HSE06 gives a sheet of ordered Ge₀.₅Sn₀.₅Se₂ (in-plane ε_xx = ε_yy = +0.8%) a calculated energy gap of 1.0 eV.

PBE0@PBE gives ordered W₀.₇₅Mo₀.₂₅O₃ (Amm2) (-1.2% uniaxial deformation along [010]) a calculated energy gap of 2.6 eV.

PBEsol+D3(BJ) gives ordered GaP₀.₄As₀.₄Sb₀.₂ (Cm) (under biaxial strain of -1.5% in the (001) plane) a calculated energy gap of 0.6 eV.

HSE06 predicts that ordered ZnSn₀.₅Ge₀.₅O₃ (R3) (external pressure of 4 GPa) has a calculated energy gap of 3.8 eV.

PBE gives ordered Ge₁.₅Si₁.₅N₄ (P6̄) a calculated energy gap of 3.3 eV.

LDA gives Sc₂AlN₃ (P3̄m1) a calculated energy gap of 0.2 eV.

HSE06@PBE gives 4H-ZnS (P6₃mc) (under biaxial strain of +1.6% in the (0001) plane) a calculated energy gap of 3.3 eV. Experimentally, unstrained ZnS (4H, P63mc) has a band gap of 3.85 eV.

PBE predicts that Ruddlesden–Popper Sr₂FeO₃F (under biaxial strain of +1% in the (001) plane) has a calculated energy gap of 0.0 eV.

r2SCAN gives Pd₈Pb₃Si (P6̄m2) (external pressure of 8 GPa) a calculated energy gap of 0.0 eV.

LDA (VWN) gives a sheet of GeSb₂Se₂Te₂ (in-plane ε_xx = ε_yy = +1.2%) a calculated energy gap of 0.4 eV.

HSE06@PBE predicts that a sheet of MoSe₂ (in-plane ε_xx = ε_yy = -1%) has a calculated energy gap of 2.0 eV.

PBEsol gives ordered Mg₀.₂Cd₀.₈Ag (P4/mmm) (under biaxial strain of -1% in the (110) plane) a calculated energy gap of 0.0 eV.

GW (G0W0 from PBEsol) predicts that BAl₃N₄ (P3m1) has a calculated energy gap of 5.7 eV.

GW (G0W0 from PBE) predicts that scheelite-type ZrGeO₄ has a calculated energy gap of 5.8 eV.

vdW-DF2 predicts that PbSrZr₂O₆ (Amm2) has a calculated energy gap of 3.6 eV.

GW (G0W0 from PBE) predicts that ZnSe (F4̄3m) (cell parameters taken from ZnS) has a calculated energy gap of 3.1 eV. When unstrained ZnSe (phase not stated) is measured, the band gap is 2.7 eV (300 K, direct; zincblende and wurtzite not distinguished).

SCAN gives Hf₃NbO₈ (Pm3̄m) (external pressure of 1.5 GPa) a calculated energy gap of 0.0 eV.

GW (G0W0 from PBE) gives beta-SrCN2 (R-3m) a calculated energy gap of 4.9 eV.

PBE0@PBE gives RbH₂PO₃Te (Cm) a calculated energy gap of 4.7 eV.

r2SCAN+D3(BJ) predicts that NaBiS₂ (R3̄m) (under biaxial strain of -1.6% in the (0001) plane) has a calculated energy gap of 1.9 eV. In experiments on NaBiS2 (alloy, Fm-3m), the band gap is 1.4 eV (nanostructure, optical absorption).

r2SCAN predicts that Te₂V₂O₉ (Fdd2) (under biaxial strain of +3% in the (001) plane, other dimensions fixed) has a calculated energy gap of 2.4 eV. In the lab, Te2V2O9 (Fdd2) shows an optical gap of 2.0 eV (roughly, from the cutoff near 620 nm, at an unstated temperature, by optical transmission, on a single crystal).

LDA gives Ag₂ZnSnH₈ (P3m1) a calculated energy gap of 0.0 eV.

GW (G0W0 from PBE) predicts that rock-salt SrSe (under biaxial strain of +2% in the (001) plane) has a calculated energy gap of 3.5 eV. As measured, unstrained SrSe (NaCl structure, Fm-3m) has a band gap of 3.81 eV (2 K, indirect, X-Gamma).

PBE0@PBE predicts that Ta₂O₅ (I4/mmm) has a calculated energy gap of 4.1 eV. In the lab, Ta2O5 (phase not stated) shows a band gap of 4.1 eV (approximate value).

optB88-vdW gives BaHfTi₂O₇ (Imma) a calculated energy gap of 2.6 eV.

HSE06 gives YPO₄ (I4₁/amd) (cell parameters taken from ScPO₄) a calculated energy gap of 8.5 eV. Experiment gives unstrained YPO4 (I41/amd) an optical gap of 8.55 eV (powder, 7 K, exciton peak in VUV luminescence excitation spectrum).

PBE predicts that Sr₂HfSnO₆ (P4/mmm) has a calculated energy gap of 2.8 eV.

HSE06@PBE gives ordered SnS₁.₅Se₀.₅ (P3m1) (+1.5% shear deformation between [112̄0] and [11̄00]) a calculated energy gap of 1.1 eV.

PBEsol gives delafossite AuAlO₂ (R3̄m) (external pressure of 3 GPa) a calculated energy gap of 0.0 eV.

PBE gives rock-salt YAs (-0.75% uniaxial deformation along [001]) a calculated energy gap of 0.0 eV.

PBE+D3(BJ) gives MoReS₂Se₂ (P6̄m2) (under biaxial strain of +2.4% in the (0001) plane) a calculated energy gap of 0.0 eV.

PBEsol gives AgYTe₂ (P4̄m2) (external pressure of 1 GPa) a calculated energy gap of 1.5 eV.